Calculated properties

formula	space group	system	measured	functional	remark	result
4H-Ge	P63/mmc	-	a = 3.99, c = 13.107 Å (4-layer polytype, powder X-ray diffraction refinement); Ge (phase not stated): density = 5.33 g/cm³ (77 K)	DFT (PBEsol)	-	lattice parameter a 4.007 angstrom; c-axis lattice parameter 13.14 angstrom; mass density 5.283 g/cc; nearest-neighbor distance averaged over all atoms 2.452 angstrom
rutile SnO2	P42/mnm	-1% uniaxial strain along [100]	unstrained SnO2 (P42/mnm): electron mass = 0.3 m_e (density-of-states)	PBE+D3	-	me* 0.17 m_e
TiV3O8	P2/m	+1% biaxial strain in (001), no Poisson relaxation	-	r2SCAN meta-GGA	-	density of states within about 0.4 eV of the Fermi energy 0.410 states/eV per atom; spin polarisation in the vicinity of the Fermi level 99.76 %; largest local magnetic moment (spin contribution) 1.318 Bohr magnetons; strain energy Es 3.108 meV per atom; avg. in-plane stress (+ = tension) 5.371 GPa
Zn2SnSiO6	R3	-	-	rigid-ion Morse (force field)	-	C44 41.48 GPa; νH 0.313
Ag3Cu3Al2	Pmm2	-	-	PET-OMat-S (machine-learned potential)	-	average volume per atom 14.8 Å³ per atom
K2PtH4	I4/mmm	-0.8% axial strain in the [100] direction	-	DFT (PBEsol)	-	calculated band gap Eg 2.58 eV
MoFeB8	C2/m	-2.25% axial strain in the [010] direction	-	MACE-MPA-0 (machine-learned potential)	-	strain energy Es 5.025 meV per atom; uniaxial stress (tension positive) -8.990 GPa
Ga3PAs2	Cm	-2% axial strain in the [010] direction	-	GFN1-xTB (tight binding)	without LO-TO splitting	highest Γ-point phonon frequency 322 cm⁻¹
LaYAl2O6	R32	+1.2% axial strain in the [0001] direction	-	revPBE	-	me* 1.31 m_e
WSi3C4	P3m1	-	-	r2SCAN meta-GGA	-	average volume per atom 11.0 Å³ per atom
NbCoCu	Imma	+1.2% axial strain in the [001] direction	-	r2SCAN meta-GGA	-	distance from niobium to the furthest atom in its first coordination sphere 2.979 angstrom; average Poisson strain -0.400 %
RuAgO3	Fd-3m	-	-	MACE-MPA-0 (machine-learned potential)	-	average volume per atom 13.3 Å³ per atom